First-principles data

As measured, CoIn2 (Fddd) at ambient pressure has a volume of 18.46 Å³/atom (diffraction). CoIn2 in Fddd (at 5 GPa) was studied in HSE06, where its cell volume per atom equals 17.1 Å3/atom.
In experiments on CO2 (alpha-CO2 (cubic), Pa-3), the highest zone-centre phonon is 2344 cm⁻¹ (film, 65 K, infrared transmission spectroscopy). orthorhombic CO2 in Pnma (at 1 GPa) was studied in rev-vdW-DF2 (remark: doubtful: the differences between the cells may be largely numerical noise or rounding; without LO-TO splitting), where its highest phonon wavenumber at q = 0 (without LO–TO splitting) equals 2338 cm^-1.
Within PBEsol, PbGe2H6 in C2/m is found to have a cell volume per atom of 12.0 Å3/atom.
Within r2SCAN+D3(BJ), tetragonal CSe2 in P4_2/mnm (remark: doubtful) is found to have an average electron effective mass of 1.13 m_e.
trigonal HfPtS3Te in P3m1 was studied in rev-vdW-DF2, where its cell volume per atom equals 22.7 Å3/atom.
In experiments on BaO (rocksalt, Fm-3m), the band gap is 4.0 eV. Within HSE06, CsCl-type BaO in Pm-3m is found to have a calculated band gap of 3.20 eV.
W2Ru7Ir in P3m1 was studied in SevenNet-0 (machine-learned potential), where its elastic stiffness constant C44 equals 31.62 GPa, its Poisson's ratio (Voigt–Reuss–Hill average) equals 0.438, its polycrystalline longitudinal sound velocity equals 4.883 km/s, its polycrystalline transverse sound velocity equals 1.627 km/s and its Debye temperature from elastic constants equals 225.5 K.
triclinic C20H16Br4FeS8Se8 in P-1 (-2.4% biaxial strain in the (010) plane, other dimensions held) was studied in r2SCAN+D3(BJ), where its net spin moment equals 0.08 μ_B/atom.
Within PBEsol, rhombohedral InGaCdO4 in R3m is found to have a cell volume per atom of 12.8 Å3/atom.
tetragonal Ru2RhAl in P4/mmm was studied in r2SCAN, where its density of states within about 0.2 eV of the Fermi energy equals 1.169 states/eV per atom, its ⟨vF⟩ equals 3.154 10⁵ m/s, its isotropic shear modulus μ (Hill approximation) equals 96.18 GPa, its polycrystalline Young's modulus (Hill) equals 256.5 GPa, its elastic stiffness constant C11 equals 444.7 GPa and its elastic stiffness constant C12 equals 114.6 GPa.
Within r2SCAN-L, Au2WS4 in I-42m is found to have a mh* (harmonic average over directions) of 0.662 m_e.
Within PBEsol, inverse Heusler Mn2CoGe (-2.25% biaxial strain in the (001) plane) is found to have a density of 9.015 g/cm³, a mean nearest-neighbor separation of 2.437 Å, a minimum distance from Co to its nearest neighbors of 2.437 Å, a distance from Co to its farthest first-shell neighbor of 2.437 Å and a strain along the (001) plane normal of 3.314 %.